According to PBEsol, KCuTiN2 [P-4m2] has a volume per atom of 15.5 Å³ per atom.
According to MACE-MPA-0 (machine-learned potential), Ca2Mg2OF6 [Pmmn] (+1% (001) biaxial strain) has a volume per atom of 13.2 Å³ per atom.
At the PBE level, Li2Mn3TaO8 [C2/m] shows a volume per atom of 11.1 Å³ per atom.
According to PBE+D3(BJ), ZrPtSe4 [P2/m] has a volume per atom of 22.2 Å³ per atom.
At the r²SCAN+rVV10 level, AgInAsCl [P3m1] (-1% biaxial strain in the (0001) plane) shows a volume per atom of 27.3 Å³ per atom.
According to PBEsol, Si2COS [Cc] has a volume per atom of 15.7 Å³ per atom.
At the PET-OMat-S (machine-learned potential) level, Ga3AlN2P2 [P3m1] (-2% (11-20) biaxial strain) shows a volume per atom of 15.6 Å³ per atom.
At the PBEsol level, InAlP2 [P-4m2] (-1% (001) biaxial strain) shows a volume per atom of 22.6 Å³ per atom.
According to r²SCAN, CuVS2 [P-3m1] (remark: not the ground state) has a volume per atom of 15.2 Å³ per atom.
According to SevenNet-l3i5 (machine-learned potential), YMo6S8 [R-3] has a volume per atom of 18.3 Å³ per atom.
According to MACE-MPA-0 (machine-learned potential), MgCuP [Pnma] has a volume per atom of 15.1 Å³ per atom.
At the PBE level, GaAlN2 [P3m1] (-1.6% (10-10) biaxial strain) shows a volume per atom of 11.0 Å³ per atom.
According to PET-OMAD-S (machine-learned potential), Y5Pb3 [P63/mcm] (+1% (10-10) biaxial strain) has a volume per atom of 28.8 Å³ per atom.
According to MACE-MPA-0 (machine-learned potential), La4Pt3O10 [I4/mmm] has a volume per atom of 14.0 Å³ per atom.
At the PBE level, YbCrMnBi2 [P3m1] (+2% (0001) biaxial strain) shows a volume per atom of 27.3 Å³ per atom.
According to PBE, anti-Ruddlesden-Popper Ca4Sb2O [I4/mmm] has a volume per atom of 26.0 Å³ per atom. In experiments on it, the volume is 25.53 Å³/atom (diffraction).
According to non-SCC DFTB (tight binding), orthorhombic tridymite (silica) [C2221] (+2% (001) biaxial strain) has a volume per atom of 14.5 Å³ per atom. In experiments on unstrained SiO2 (C2221), the volume is 15.08 Å³/atom (diffraction).
At the SevenNet-l3i5 (machine-learned potential) level, Cs3BrI2 [I4/mmm] (-1.5% (001) biaxial strain) shows a volume per atom of 55.9 Å³ per atom.
At the PBE+D3(BJ) level, MgZn3Te4 [Amm2] (+1.5% (001) biaxial strain) shows a volume per atom of 29.9 Å³ per atom.
According to PBE, GaSnS2 [R-3m] (external pressure of 7.5 GPa) has a volume per atom of 19.4 Å³ per atom.
At the LDA level, Se5Te [C2] (-3% (010) biaxial strain) shows a volume per atom of 23.9 Å³ per atom.
At the LAK level, In2GaP2As [P3m1] shows a volume per atom of 25.8 Å³ per atom.
According to r²SCAN, Au4PbSnP4 [Amm2] has a volume per atom of 20.9 Å³ per atom.
At the PET-MAD-S 1.6 (machine-learned potential) level, vacancy-ordered double perovskite potassium hexabromostannate [Fm-3m] shows a volume per atom of 33.0 Å³ per atom.